With revTPSS, we obtain for FeVO4 (space group Cmcm) (+2.25% shear strain between [001] and [010]) (remark: not the ground state) a total magnetic moment per atom of 0.83 μB per atom.
With PBE, we obtain for tetragonal PrLa₄Co₁₀P₁₀ (space group I4/mmm) a unit-cell parameter a of 3.796 Å and a c-axis lattice parameter of 55.17 Å.
Calculations on rhombohedral ScSbSe₂Te (space group R3m) with PBE+D3(BJ) yield an electron effective mass of 0.56 m_e.
Calculations on Sr3HfTiO7 (space group I4mm) with SevenNet-l3i5+D3(BJ) (machine-learned potential) yield a minimum optical phonon frequency ω_min at the Γ point (imaginary modes negative) of -152.2 cm⁻¹.
Calculations on rhombohedral Zn₅S₂Se₂Te (space group R3m) (+1.6% biaxial strain in the (0001) plane) with Stillinger-Weber (force field) yield a volume per atom of 23.3 Å3/atom.
With LDA, we obtain for a sheet of WMoO6 (+0.8% biaxial strain in its plane) (remark: doubtful) an ionization potential of 8.26 eV.
With PBE, we obtain for HfZr2Nb2O10 (space group R-3m) (+1% biaxial strain in the (0001) plane) a strain energy per atom of 1.527 meV/atom and an average in-plane stress (tensile positive) of 2.291 GPa.
Calculations on trigonal WMoN₂ (space group P-3m1) with PBE yield a density of states within about 0.2 eV of the Fermi energy of 0.451 states/eV per atom and an avg. Fermi velocity vF of 7.241 10⁵ m/s.
Calculations on rhombohedral barium hexafluoroplatinate (space group R-3) with PBE yield an E_form of -2.38 eV/atom.
Calculations on monoclinic Ni₃Sn₂Bi₂ (space group Cm) (+2% uniaxial strain along [100]) with SevenNet-0 (machine-learned potential) yield a volume per atom of 19.9 Å3/atom.
Calculations on hexagonal Sc₂InAlO₆ (space group P-6m2) with PBEsol yield a theoretical band gap of 2.48 eV.
Calculations on cubic Sn₇Ge (space group P-43m) with r²SCAN yield a volume per atom of 33.7 Å3/atom.
With PET-OMat-S (machine-learned potential), we obtain for C15 HfCo2 (space group Fd-3m) (+1% uniaxial strain along [001]) a strain energy per atom of 0.661 meV/atom and a uniaxial tensile stress (negative in compression) of 1.584 GPa.
With SCAN, we obtain for monoclinic CdHgIn₂Al₂O₈ (space group Pm) (-2.4% biaxial strain in the (001) plane) an electron effective mass of 0.23 m_e.
Calculations on tetragonal La₂Mn₂O₃Se₂ (space group I4/mmm) (-3% uniaxial strain along [100]) with PBE+U yield a total magnetic moment per atom of 0.00 μB per atom.
Calculations on cubic zirconium disulfide (space group Pa-3) with r²SCAN yield a volume per atom of 21.2 Å3/atom.
With PBE, we obtain for orthorhombic AuAg₈In₂Sb (space group Amm2) (+1.6% biaxial strain in the (001) plane) a density of states within about 0.4 eV of the Fermi energy of 0.312 states/eV per atom, a strain energy per atom of 2.517 meV/atom and an average in-plane stress (tensile positive) of 1.376 GPa.
Calculations on LiBr (space group P63/mmc) with GLLB-SC yield a theoretical band gap of 8.26 eV. Experimentally, LiBr (NaCl structure, Fm-3m) has a band gap of 7.6 eV.
With PBEsol, we obtain for GaAlSb2 (space group P3m1) (remark: without LO-TO splitting) a highest-frequency Γ mode without LO–TO splitting of 314 cm⁻¹.
Calculations on monoclinic Nb₅VN₃ (space group Cm) with PBE yield a density of states within about 0.2 eV of the Fermi energy of 0.455 states/eV per atom.
Calculations on double perovskite BYNO with PBEsol yield a volume per atom of 14.9 Å3/atom. Experimentally, Ba2YNbO6 (Fm-3m) has a volume of 14.99 Å³/atom (diffraction).
With PET-MAD-S 1.6+D3(BJ) (machine-learned potential), we obtain for trigonal Mo₂SSe₂Te (space group P3m1) a volume per atom of 21.0 Å3/atom.
With PBE+D2, we obtain for monoclinic YGa₃Al₂N₆ (space group Cm) (remark: doubtful: it includes the strain energy of another functional's geometry) an E_form of -0.98 eV/atom.
Calculations on tetragonal NiMo (space group P4/mmm) with PET-OMat-S (machine-learned potential) yield a volume per atom of 13.1 Å3/atom.
Calculations on tetragonal Hf₂TiSiO₈ (space group I-4m2) (-1.2% uniaxial strain along [110]) with HSE03 yield a theoretical band gap of 5.26 eV.
Calculations on cubic titanium dioxide (space group Fd-3m) (-2.25% biaxial strain in the (110) plane, other dimensions held) with PBEsol yield an electron effective mass of 0.89 m_e. As measured, unstrained TiO2 (anatase, I41/amd) has an electron mass of 1 m_e (single crystal).
Calculations on NbNiAl2 (space group I-4m2) (+3% biaxial strain in the (001) plane) with MACE-MPA-0 (machine-learned potential) yield a strain energy per atom of 18.10 meV/atom and an average in-plane stress (tensile positive) of 6.013 GPa.
With PET-OMAD-S (machine-learned potential), we obtain for tetragonal Hf₂ZrNbO₈ (space group P-4m2) (-0.5% biaxial strain in the (110) plane) a volume per atom of 10.7 Å3/atom.
With GW (G₀W₀@PBE), we obtain for tetragonal germanium dioxide (space group I4₁/amd) a theoretical Eg^dir of 5.639 eV. Measurements on GeO2 (rutile, P42/mnm) find an optical gap of 5.35 eV (direct-allowed transition).
Calculations on monoclinic Al₄AsSb₃ (space group Cm) (-1.5% biaxial strain in the (010) plane) with PBE yield an orientationally averaged effective hole mass (harmonic average) of 0.191 m_e, a strain energy per atom of 4.589 meV/atom and an average in-plane stress (tensile positive) of -1.734 GPa.
With PBE+D3(BJ), we obtain for WMoS2Te2 (space group P3m1) a minimum optical phonon frequency ω_min at the Γ point (imaginary modes negative) of 31.71 cm⁻¹.
Calculations on monoclinic ZrPt₃S₄Se₄ (space group P2/m) with HSE06@PBE yield a theoretical Eg^dir of 1.123 eV.